Simulation summary

With r2SCAN meta-GGA, we obtain for BaCN2 in R-3c, No. 167 an atomic volume of 20 Å³/atom.

With r2SCAN meta-GGA, we obtain for Bi2Ir2O7 pyrochlore an atomic volume of 13 Å³/atom.

With r2SCAN meta-GGA, we obtain for TaB (tantalum boride) in Fm-3m, No. 225 an atomic volume of 12 Å³/atom. In the lab, TaB (Cmcm) shows a volume of 11.21 Å³/atom (diffraction).

With r2SCAN meta-GGA, we obtain for GaAlTeO6 in P42nm, No. 102 an atomic volume of 10 Å³/atom.